Calculated properties

formula	space group	case	method	remark	result	experimental value
hexagonal NaO	P-62m, hexagonal	-	HSE06@PBE	-	calculated minimum direct band gap 4.212 eV	-
InGaS2	-	2D form, in-plane ε_xx = ε_yy = -2%	HSEsol	doubtful	ionization energy 6.9 eV	-
CdZnSn2O6	R3	-	SevenNet-l3i5 (machine-learned potential)	-	modulus of rigidity (Hill average) 37.05 GPa; Hill Young's modulus E_H 101.5 GPa; elastic stiffness coefficient c11 244.2 GPa; elastic stiffness coefficient c12 126.4 GPa; elastic stiffness coefficient c13 77.04 GPa; elastic stiffness coefficient c33 163.1 GPa	-
tetragonal GaAl2F9	P4/mmm, tetragonal	[110] axis strained uniaxially by -1.5%	SevenNet-l3i5 (machine-learned potential)	-	mean atomic volume 13 Å³/atom	-
hexagonal GdCl3	-	uniaxial [0001] strain of +2%, laterally clamped	DFT-PBEsol	-	magnetic moment per atom 1.8 μB per atom	unstrained GdCl3 (P63/m): saturation moment per atom 1.75 μB
monoclinic VSn2S2Se4	Cm, monoclinic	(001)-plane biaxial strain: +0.75%	PBE+D3(BJ)	-	longest V bond length in the first coordination shell 2.588 Å; (001) out-of-plane strain -0.901 %	-
orthorhombic AuAg3	Cmmm, orthorhombic	-	MACE-MPA-0 (machine-learned potential)	-	mean atomic volume 18 Å³/atom	-
tetragonal GaInN2	P4/mmm, tetragonal	-	DFT-PBE	-	modulus of rigidity (Hill average) 103.3 GPa; Hill Young's modulus E_H 258.4 GPa; elastic stiffness coefficient c11 333.6 GPa; elastic stiffness coefficient c12 53.97 GPa; elastic stiffness coefficient c13 127.9 GPa; elastic stiffness coefficient c33 266.8 GPa	-
naumannite (Ag2Se)	-	-	DFT-PBEsol	-	mean atomic volume 19 Å³/atom	volume 19.80 Å³/atom (diffraction)
rhombohedral ZrGe5N8	R-3m, rhombohedral	-	DFT-PBE	-	mean atomic volume 11 Å³/atom	-
2H-ZnSe	-	-	GLLB-SC	-	calculated minimum direct band gap 2.413 eV	band gap 2.8 eV (wurtzite, 0 K, direct)
trigonal TiO2	P3_221, trigonal	under biaxial strain of +2.4% in the (0001) plane, other dimensions fixed	DFT (r2SCAN)	-	calculated bandgap 3.7 eV	unstrained TiO2 (phase not stated): band gap 3.1 eV (approximate)